* PbZrO2Se [P4mm, tetragonal], (100)-plane biaxial strain: +2%: GW (G0W0 from PBE) theoretical band gap 2.92 eV
* zirconium mononitride [P6_3/mmc, hexagonal]: PBE volume 14.2 Å³/atom [measured: ZrN (Fm-3m): volume = 11.99 Å³/atom (diffraction)]
* Mo3InS3 [P6_3/m, hexagonal]: PET-OMAD-S (machine-learned potential) shear modulus (Hill average) 27.57 GPa, Young's modulus (Hill average) 66.91 GPa, elastic constant C11 36.40 GPa, elastic constant C12 7.47 GPa, elastic constant C13 31.96 GPa, elastic constant C33 290.8 GPa
* FeMnLiNi [Pmmm, orthorhombic]: PBE magnetic moment 1.75 μB/atom
* SnGeSi2O8 [P2/m, monoclinic]: rigid-ion Morse (force field) bulk modulus 274 GPa
* Hf2WS3Te3 [Cm]: rev-vdW-DF2 density of states within about 0.2 eV of the Fermi level 0.552 states/eV per atom
* Pb6SSe2Te3 [C2, monoclinic]: PBE density 7.754 g/cm³, mean distance to the nearest neighbour 3.042 Å, lattice constant a 7.789 Å, lattice constant b 13.60 Å, lattice constant c 7.795 Å, β of the conventional cell 109.6 °
* Ti3SiC4 [P-43m, cubic]: PBEsol volume 12.2 Å³/atom
* MoCo2Si [Fm-3m, cubic], in the unit cell of CrCo2Si: PBEsol density of states within about 0.2 eV of the Fermi level 1.535 states/eV per atom, mean Fermi velocity 1.905 10⁵ m/s, spin polarisation near the Fermi level -40.94 %, largest spin moment on one atom 0.580 μB
* ScCuTe2 [P3m1, trigonal]: PBE elastic constant C33 83.73 GPa, elastic constant C44 22.23 GPa, Poisson's ratio (Hill average) 0.315, longitudinal speed of sound in a polycrystal 3.871 km/s, transverse speed of sound in a polycrystal 2.012 km/s, elastic Debye temperature 225.2 K
* hexagonal Ni2In: PBEsol (remark: doubtful: the average over energy may be far from the value at the Fermi level itself, and can even change the other way) density of states within about 0.2 eV of the Fermi level 0.683 states/eV per atom
* MgCd2ZnSe4 [R3m]: PBEsol volume 26.2 Å³/atom